Calculated properties

Compound  Symmetry  System  measured  Theory  Remark  Result
rhombohedral BaSr2Be2O3Te2  R32  -  -  HSE06  -  volume per atom 23.7 A^3/atom
monoclinic RbKHfO2(O2)  P2_1/c  -  -  r2SCAN  -  calculated band gap Eg 4.04 eV
lead-tin yellow type I (Pb2SnO4)  P4_2/mbc  -  -  r2SCANh  -  calculated minimum direct energy gap 3.44 eV; ρ_calc 8.11 g/cm^3; decomposition energy (negative if stable) -23 meV per atom
LiCu3SiTe4  Pnma  -  -  r2SCAN  -  bulk modulus B0 50 GPa
Cu5Sn4  C2/m  (001) surface, slab: large  -  r2SCAN  -  hydrogen adsorption energy calculated with the r²SCAN functional 0.02 eV; r²SCAN adsorption energy of CO -0.63 eV; r2SCAN adsorption energy of H relative to that of CO 0.65 eV
SrMo2O7  P-1  -  -  r2SCAN  -  formation energy from the elements -2.47 eV/atom
triclinic Ti14Nb5O4N17 (12-2)  P-1  -  -  r2SCAN  -  E_surf 1.40 J/m²
pyrochlore Er2Pt2O7 (331)  -  -  -  r2SCAN  may be polar  E_surf 2.01 J/m²
orthorhombic B5C2N5  Pmma  -  -  HSE06  -  calculated minimum direct energy gap 2.42 eV
HgCdP4  F222  -  -  HSE06  -  calculated band gap Eg 0.68 eV
CsLi2I3  Cmcm  -  -  r2SCAN+rVV10  -  magnetic moment 0.00 μB/atom
YO  R-3m  -  -  r2SCAN+rVV10  -  formation energy from the elements -3.18 eV/atom
monoclinic SrMgSi2O6  C2/c  -  -  r2SCAN  -  ρ_calc 3.81 g/cm^3; decomposition energy (negative if stable) -8 meV per atom; E_coh 6.15 eV/atom
Ca3Mg5F16  P2/c  -  -  HSE06  -  calculated band gap Eg 9.34 eV
hexagonal CsScO2  P6_3/mmc  -  -  r2SCAN  -  bulk modulus B0 103 GPa
orthorhombic Rb2MgAlGe2  Pccm  -  -  r2SCAN  the magnetic order is undecided  site magnetic moment (max.) 0.09 Bohr magnetons; μ_0M_s 0.03 T; absolute spin polarisation at the Fermi level 9 %; energy of the lowest non-ferromagnetic order relative to the ferromagnetic state 4 meV per magnetic atom
orthorhombic MnCoAs  Pnma  -  -  r2SCAN  -  bulk modulus B0 90 GPa
cubic Zr4Tc7Ge6 (110)  Im-3m  -  -  RPBE  -  adsorption energy of intact N2 (RPBE) -1.05 eV
AlN  R-3  -  AlN (wurtzite, P63mc): bulk modulus = 208 GPa  r2SCAN  -  bulk modulus B0 177 GPa
hexagonal TaPd3  P6_3/mmc  -  TaPd3 (I4/mmm): volume = 15.01 Å³/atom (diffraction)  r2SCAN  -  volume per atom 15.2 A^3/atom
BaSr3Ga2Nb2O12  P42/mcm  (201) surface  -  r2SCAN  -  E_surf 1.35 J/m²
IrRe7Te8Se8Cl32  P1  -  -  HSE06+D3  -  volume per atom 26.6 A^3/atom
Zr15WN16  P-6m2  (10-10) surface  -  the study of adsorption in HSE06+D4 (starting from r2SCAN's structures)  -  nitrogen adsorption energy E_ads at the HSE06-D4 level -1.63 eV
triclinic LiLuHf4Zr15O39  P1  -  -  HSE06  -  calculated band gap Eg 2.13 eV